Computed values

In the lab, Sr (Fm-3m) shows a bulk modulus of 11.8 GPa (isothermal). Calculations on fcc strontium with OFR2 yield a bulk modulus of 13 GPa.

Calculations on sulvanite copper niobium sulfide (P-43m) (structure from r2SCAN relaxation) with an optimally tuned hybrid with spin-orbit coupling yield a calculated least direct gap of 3.40 eV.

In experiments on ZrB12 (Fm-3m), the C44 is 265 GPa (low-temperature measurement). With r2SCAN+D3, we obtain for zirconium dodecaboride (Fm-3m) an elastic constant C33 of 457 GPa, an elastic constant C44 of 273 GPa and an elastic constant C66 of 273 GPa.

In the lab, TiO2 (I41/amd) shows a formation enthalpy of -224.6 kcal/mol (anatase, 298 K). With rev-vdW-DF2, we obtain for anatase titanium dioxide (I41/amd) a formation energy of -3.22 eV/atom.

With HSE06, we obtain for titanium oxybromide (Pmmn) (remark: in its own antiferromagnetic order) a net magnetic moment of 0.00 μB/atom.

When FeSO4 (phase not stated) is measured, the formation enthalpy is -928.85 kJ/mol (298.15 K). With HSE06, we obtain for FeSO4 (Pnma) a formation energy of -1.57 eV/atom.

With B3LYP, we obtain for K3NaSn3Se8 (P4/nbm) a lattice constant a of 8.553 Å and a lattice constant c of 14.031 Å.

Experiment gives HgIn2S4 (Fd-3m) a band gap of 2.0 eV (spinel, 300 K, direct, optical). With r2SCAN with independent particles and HSE06's gap, where absorption reaches 1 per μm, we obtain for HgIn2S4 (Fd-3m) (on the r2SCAN structure) (remark: by direct transitions alone, 0.29 eV above the indirect gap) a calculated optical gap of 1.71 eV.

With r2SCAN+D4, we obtain for Heusler Pd2ZrAl a volume of 16.4 Å³/atom.

Calculations on titanium trisulfide (P21/m) with BLYP (remark: it relaxed far from the starting structure; the highest polar mode's) yield a TO phonon at Γ of 529 cm⁻¹.

Experiment gives Ag7PbP3S12 (P21/c) a volume of 21.37 Å³/atom (293 K, diffraction). With SCAN, we obtain for Ag7PbP3S12 (P21/c) a volume of 21.7 Å³/atom.

With B3LYP, we obtain for 1T-zirconium disulfide (structure from r2SCAN with the rVV10 vdW correction) (remark: it relaxed far from the starting structure) a calculated least direct gap of 2.75 eV.

Experiment gives KCoF3 (Pm-3m) an ordered moment of 3.3 μB (perovskite, for Co). Calculations on perovskite KCoF3 (Pm-3m) with r2SCAN yield a spin moment of Co of 2.58 μB.

When Eu3Fe5O12 (Ia-3d) is measured, the shear modulus is 74.5 GPa (garnet, 298 K, Hill average of single-crystal stiffnesses), the Young's modulus is 192.6 GPa (garnet, 298 K, Hill average of single-crystal stiffnesses), the Poisson's ratio is 0.293 (garnet, 298 K, Hill average of single-crystal stiffnesses), the C11 is 251 GPa (garnet) and the C12 is 107 GPa (garnet, single crystal, 300 K). With PBEsol, we obtain for europium iron garnet (Eu3Fe5O12) an isotropic shear modulus of 56.2 GPa, an isotropic Young's modulus of 149 GPa, an isotropic Poisson's ratio of 0.322, an elastic constant C11 of 212 GPa, an elastic constant C12 of 103 GPa and an elastic constant C13 of 103 GPa.

As measured, PrH2 (Fm-3m) has a formation enthalpy of -200 kJ/mol (single crystal, 298 K). Calculations on cubic praseodymium dihydride with PBE0 yield a formation energy of -0.73 eV/atom.

With r2SCAN0, we obtain for Tl4Ta2S11 (P-1) a formation energy of -0.72 eV/atom.

Measurements on Cd3As2 (I41/acd) find a volume of 25.36 Å³/atom (100 K, diffraction). Calculations on Cd3As2 (I41/acd) with PET-OMATPES (a learned potential that was trained on r2SCAN), at its own relaxed structure and not DFT's yield a volume of 26.0 Å³/atom.

In experiments on Ba4Au3Ge20 (Pm-3n), the volume is 23.32 Å³/atom (diffraction). Calculations on Ba4Au3Ge20 (Pm-3n) with vdW-DF3-opt2 yield a volume of 23.9 Å³/atom.

With HSEsol, we obtain for Ba6Ge25 clathrate a formation energy of -0.31 eV/atom.

With PBEsol, we obtain for Li2Pt3B (P4332) a formation energy of -0.55 eV/atom.

Calculations on tetragonal pentamolybdenum trisilicide with BEEF-vdW yield a net magnetic moment of 0.00 μB/atom.

Experiment gives ZrPt (Cmcm) a formation enthalpy of -190 kJ/mol. With optB88-vdW, we obtain for ZrPt (Cmcm) a formation energy of -1.16 eV/atom.

Experimentally, Zn2P2S6 (C2/m) has a = 5.958, b = 10.325, c = 6.765 Å (monoclinic layered, single crystal, single-crystal XRD, on the paper's own axes). With HSE06, we obtain for zinc phosphorus trisulfide (C2/m) a lattice constant a of 5.977 Å, a lattice constant b of 10.371 Å, a lattice constant c of 7.888 Å and a cell angle β of 106.38 degrees.

With r2SCAN+U with independent particles and G0W0's gap, at 589 nm, we obtain for ilmenite cobalt titanate (geometry optimized at the r²SCAN+U level) a refractive index of 2.67 and a birefringence of 0.200.

When LiAlSi2O6 (C2/c) is measured, a = 9.465, b = 8.393, c = 5.219 Å (single crystal, single-crystal XRD at ambient pressure, on the paper's own axes). Calculations on LiAlSi2O6 (C2/c) with PBE0 yield a lattice constant a of 9.510 Å, a lattice constant b of 8.383 Å, a lattice constant c of 5.222 Å and a cell angle β of 110.52 degrees.

Measurements on Fe2(SeO3)3 (phase not stated) find a formation enthalpy of -1706.2 kJ/mol (298 K). Calculations on ferric selenite (P63/m) with BLYP yield a formation energy of -0.93 eV/atom.

Measurements on CsLu7S11 (Cmce) find a volume of 25.13 Å³/atom (293 K, diffraction). Calculations on CsLu7S11 (Cmce) with SCAN yield a volume of 24.9 Å³/atom.

When WB2 (P63/mmc) is measured, the bulk modulus is 349 GPa (powder, ultrasonic). With BLYP, we obtain for hP12-tungsten diboride a bulk modulus of 294 GPa.

In experiments on Ni3Al (Pm-3m), the shear modulus is 77 GPa (γ', polycrystalline average), the Young's modulus is 203.1 GPa (cubic L12, ceramic, 300 K), the Poisson's ratio is 0.305 (polycrystal, 298 K), the C11 is 223 GPa (L1_2, single crystal, 298 K) and the C12 is 148 GPa (γ'). With r2SCAN+D4, we obtain for L12 trinickel aluminide an isotropic shear modulus of 105 GPa, an isotropic Young's modulus of 269 GPa, an isotropic Poisson's ratio of 0.285, an elastic constant C11 of 283 GPa, an elastic constant C12 of 171 GPa and an elastic constant C13 of 171 GPa.

Calculations on beta-Ti3Au with PBEsol yield a net magnetic moment of 0.00 μB/atom.

Calculations on pyrite-type RhSe2 (Pa-3) with r2SCAN+rVV10 yield a cohesive energy of 4.22 eV per atom.

Measurements on Na2Se (Fm-3m) find a formation enthalpy of -343 kJ/mol (cubic, 298 K). Calculations on antifluorite sodium selenide with BLYP yield a formation energy of -1.20 eV/atom.